DFT results

We ran PW91 on PbSiGe2 [P-4m2] (remark: doubtful) and found that its density of states within about 0.2 eV of the Fermi level is 0.081 states/eV per atom.

We ran PET-MAD-S 1.6 (machine-learned potential) on Ni6SbTe2 [I4mm] (+2% equibiaxial strain in (110), other strain components zero) and found that its energy relative to the unstrained cell is 8.828 meV/atom and its mean in-plane stress, positive in tension is 4.407 GPa.

As measured, GeO2 (P42/mnm) has a volume of 9.26 Å³/atom (diffraction). We ran rigid-ion Morse (force field) on tetragonal germanium dioxide and found that its volume is 9 Å³/atom.

We ran DFT (PBEsol) on Ta2NbMoC4 [C2/m] and found that its density of states within about 0.2 eV of the Fermi level is 0.320 states/eV per atom.

When ordered ZnS0.5Se0.5 [Cm] ((100) in-plane biaxial strain of +1%) is calculated with Stillinger-Weber (force field), the energy relative to the unstrained cell is 1.941 meV/atom and the mean in-plane stress, positive in tension is 1.447 GPa.

We ran PBEsol+D3(BJ) on RbCaInP2 [P-4m2] ((001) in-plane biaxial strain of +1.2%) and found that its energy relative to the unstrained cell is 1.780 meV/atom and its mean in-plane stress, positive in tension is 0.819 GPa.

We ran HSE06 hybrid DFT on a sheet of AgCrP2Se6 (+1.2% uniaxial strain in its plane, at right angles to a shortest lattice vector) and found that its ionization energy is 6.1 eV.

We ran MACE-MPA-0 (machine-learned potential) on La2ScGaO6 [P4/mmm] (remark: without LO-TO splitting) and found that its highest zone-center phonon frequency is 736 cm-1.

We ran PW91 on TaWCo4 [F-43m] (no spin) (remark: doubtful: it includes the strain energy of another functional's geometry) and found that its energy relative to the ferromagnetic start is 3.81 meV per Co atom.

When Ca2BiTaO6 [I4/m] is calculated with DFT-LDA, the volume is 14 Å³/atom.

As measured, unstrained TaN (ε, hexagonal B35) has a band gap of 0 eV (a metal, no gap). We ran r2SCAN meta-GGA on θ-tantalum nitride [P-6m2] (+3.6% [0001] uniaxial strain) and found that its calculated band gap is 0.0 eV.

We ran MACE-MPA-0 (machine-learned potential) on Pt3NiGeSi3 [Pm] (uniaxially strained by +2% along [100], zero transverse strain) and found that its energy relative to the unstrained cell is 4.445 meV/atom and its uniaxial stress, positive in tension is 4.622 GPa.

When La2ZrTiO7 [Cmc21] (+2% [100] uniaxial strain) is calculated with DFT (PBEsol), the lattice constant a is 4.069 Å, the lattice constant b is 26.83 Å, the lattice constant c is 5.494 Å, the density is 5.858 g/cm³, the mean distance to the nearest neighbour is 2.054 Å and the shortest distance from Ti to its first shell of neighbours is 1.816 Å.

We ran PET-OMAD-S+D3(BJ) (machine-learned potential) on TeSe5 [C2] (at 1.5 GPa) (remark: without LO-TO splitting) and found that its highest zone-center phonon frequency is 213 cm-1.

Measurements on WO2 (P21/c) at ambient pressure find a volume of 11.09 Å³/atom (diffraction). When WO2 [P3221] (at 9 GPa) is calculated with DFT (PBE), the volume is 11 Å³/atom.

In the lab, MgV2O4 (Fd-3m) shows a volume of 10.66 Å³/atom (diffraction). We ran DFT (PBEsol) on spinel MgV2O4 [Fd-3m] (remark: not the ground state) and found that its volume is 10 Å³/atom.

When VNbO4 [P-4m2] (at 4 GPa) is calculated with DFT (PBE), the net magnetic moment is 0.3 μB/atom.

We ran SevenNet-l3i5 (machine-learned potential) on CoAgCuPd [P3m1] ((0001) in-plane biaxial strain of +1.6%) and found that its energy relative to the unstrained cell is 4.936 meV/atom and its mean in-plane stress, positive in tension is 3.069 GPa.

When MgSn3O4 [P4mm] (lattice parameters set to CdSn3O4 values) is calculated with PBE+D3(BJ), the mean electron effective mass is 0.43 m_e.

When Mg3MnFeO5 [Cm] is calculated with PBE+U, the formation energy is -2.5 eV/atom.

We ran DFT (PBE) on HfMoN2 [P-6m2] and found that its density of states within about 0.2 eV of the Fermi level is 0.268 states/eV per atom, its mean Fermi velocity is 2.281 10⁵ m/s, its shear modulus (Hill average) is 178.6 GPa, its Young's modulus (Hill average) is 444.3 GPa, its elastic constant C11 is 512.2 GPa and its elastic constant C12 is 168.7 GPa.

We ran SevenNet-l3i5 (machine-learned potential) on Pd2NiGe2Si [P-4m2] and found that its formation energy is -0.3 eV/atom.

We ran DFT-LDA on ordered In1.5Ga0.5O3 [R3] and found that its calculated smallest direct gap is 1.542 eV.

When Si3GeN4SeO [P1] (-1.5% biaxial strain in the (100) plane) is calculated with DFT (PBEsol), the energy relative to the unstrained cell is 5.992 meV/atom and the mean in-plane stress, positive in tension is -5.012 GPa.